- Ni$_{2}$CuSn (P3m1, trigonal), -4.5% (0001) biaxial strain: MACE-MPA-0 (machine-learned potential) volume 12.8 Å³ per atom [measured: unstrained Ni2CuSn (Fm-3m): volume = 13.05 Å³/atom (diffraction)]
- B1 MgS: PBEsol volume 17.4 Å³ per atom [measured: volume = 17.61 Å³/atom (diffraction)]
- Hf$_{2}$S$_{2}$SeTe (P3m1, trigonal): PBE+D3(BJ) volume 23.6 Å³ per atom
- MgLuIn$_{3}$Tl$_{3}$ (P$\bar{4}$m2, tetragonal): PBEsol volume 24.7 Å³ per atom